Computed values

We ran HSE06+D3 on 2H-SnS2 [P-3m1] (+3.6% shear strain between [1-100] and [11-20]) and found that its average electron effective mass is 0.45 m0.
When C7H7Cl2CuN7 [P-1] (at 1.5 GPa) is calculated with rVV10 (remark: doubtful: the cell isn't fully relaxed; without LO-TO splitting), the highest optical phonon frequency at Γ is 3114 cm-1.
We ran r2SCAN meta-GGA on WTi2Si2C5 [R3m] (at 7.5 GPa) and found that its (V − V0)/V0 is -3.407 %.
We ran DFT-LDA on Ni4SiGe [Pmn2_1] and found that its density of states within about 0.4 eV of the Fermi energy is 0.426 states/eV per atom.
We ran r2SCAN meta-GGA on L12 VCo3 (+1% biaxial strain in the (111) plane) and found that its density of states within about 0.2 eV of the Fermi energy is 0.677 states/eV per atom, its ⟨vF⟩ is 3.034 10⁵ m/s, its E_strained − E_unstrained is 3.999 meV/atom and its mean biaxial stress (tension positive) is 6.001 GPa.
When gamma-TiAl [P4/mmm] (+1% uniaxial strain along [001]) is calculated with SCAN+rVV10, the calculated band gap is 0.0 eV. Measurements on unstrained TiAl (phase not stated) find a band gap of 0 eV (metallic, no gap).
We ran M11 on Li3VO4 [I4/mmm] and found that its calculated Eg (direct) is 6.700 eV. Experimentally, Li3VO4 (Pmn21) has an optical gap of 3.87 eV (single crystal, UV-visible transmission edge).
We ran r2SCAN meta-GGA on Pb2SeS [P-4m2] (on the lattice of Hg2SeS) and found that its avg. NN distance rNN is 2.597 angstrom and its average distance from the Pb site to its 4 nearest neighbors is 2.628 angstrom.
When Pt5Au [P-62m] is calculated with r2SCAN meta-GGA, the E_form is 0.1 eV per atom.
When Li2CuIn [F-43m] is calculated with DFT-LDA (remark: without LO-TO splitting), the highest optical phonon frequency at Γ is 430 cm-1.
We ran PET-OMat-S (machine-learned potential) on PbCaFeN2 [C2/m] and found that its VRH shear modulus G is 27.90 GPa, its polycrystalline Young's modulus (Hill) is 73.37 GPa, its Voigt-Reuss-Hill Poisson ratio ν_VRH is 0.315, its polycrystalline longitudinal sound velocity is 3.963 km s⁻¹, its shear sound speed (polycrystalline) is 2.060 km s⁻¹ and its Debye temperature derived from elastic moduli is 268.4 K.
When elpasolite Cs2NaInCl6 is calculated with PET-OMat-S (machine-learned potential), the bulk elastic modulus is 18 GPa.
When Pb3Zn3S2Se4 [P-3m1] is calculated with DFT (PBEsol), the average volume per atom is 22 Å³ per atom.
When pyrite-type PtN2 (+1.5% uniaxial strain along [001]) is calculated with PET-OMat-S (machine-learned potential), the E_strained − E_unstrained is 4.079 meV/atom and the tension-positive uniaxial stress is 9.103 GPa.
We ran revTPSS on ZrTiSi2Se2 [P4mm] and found that its average volume per atom is 17 Å³ per atom.
We ran r2SCAN meta-GGA on Ag2SiTe3 [Imm2] and found that its VRH shear modulus G is 14.21 GPa, its polycrystalline Young's modulus (Hill) is 38.59 GPa, its Voigt-Reuss-Hill Poisson ratio ν_VRH is 0.358, its polycrystalline longitudinal sound velocity is 3.359 km s⁻¹, its shear sound speed (polycrystalline) is 1.581 km s⁻¹ and its Debye temperature derived from elastic moduli is 169.6 K.
When Bi3GaS3Te3 [Pm] is calculated with rev-vdW-DF2, the median optical transition energy is 2.529 eV.
When Mg4CuGa [I422] (+0.8% biaxial strain in the (110) plane) is calculated with r2SCAN meta-GGA, the average volume per atom is 19 Å³ per atom.
We ran DFT (PBEsol) on CuMoO4 [Cmcm] (+2.4% uniaxial strain along [100]) and found that its net spin moment is 0.2 μB per atom.
We ran MACE-MPA-0 (machine-learned potential) on Sn3Ge2Si7 [P3m1] (-1% biaxial strain in the (11-20) plane) and found that its E_strained − E_unstrained is 1.964 meV/atom and its mean biaxial stress (tension positive) is -1.290 GPa.
We ran HISS on Hg3Zn2STe4 [R3m] and found that its average volume per atom is 30 Å³ per atom.
When PbIn2O4 [Fd-3m] is calculated with HSE06 hybrid DFT, the average volume per atom is 15 Å³ per atom.
We ran optB88-vdW on TiNbGe2Si2 [C2] (-0.8% uniaxial strain along [010]) and found that its average volume per atom is 16 Å³ per atom.
We ran PBEsol+SOC on LaY2RhPd2Al3 [Amm2] and found that its calculated band gap is 0.0 eV.
When Ta4IrZn3 [Pmmm] is calculated with SevenNet-0 (machine-learned potential), the average volume per atom is 16 Å³ per atom.
When SiO2 [P6_322] is calculated with HSE06 hybrid DFT, the average electron effective mass is 0.58 m0. Measurements on SiO2 (amorphous) find an electron mass of 0.5 m_e (film, tunnelling effective mass, thermally grown thin oxide, Fowler-Nordheim tunnelling).
We ran r2SCAN meta-GGA on BaInGaO4 [Imma] (remark: doubtful) and found that its directionally averaged hole effective mass (harmonic mean) is 2.594 m0.
We ran MS-PBEl on AuCoO2 [P6_3/mmc] (-2.25% uniaxial strain along [0001]) and found that its E_strained − E_unstrained is 6.556 meV/atom and its tension-positive uniaxial stress is -8.420 GPa.
When Pd3Sn4 [R-3m] is calculated with PET-MAD-S 1.6 (machine-learned potential), the average volume per atom is 21 Å³ per atom.
When AgNCO [P2_1/m] (at 3 GPa) is calculated with PBEsol+D3(BJ), the directionally averaged hole effective mass (harmonic mean) is 1.206 m0.
When SrSnO3 [Imma] (+3.6% uniaxial strain along [010], other dimensions held) is calculated with evGW0@r2SCAN, the calculated band gap is 3.5 eV. When unstrained SrSnO3 (Pnma) is measured, the band gap is 3.9 eV (powder, 295 K, UV-Vis-NIR reflectance).
When Mn2C [Pnnm] is calculated with PET-OMat-S (machine-learned potential), the average volume per atom is 10 Å³ per atom.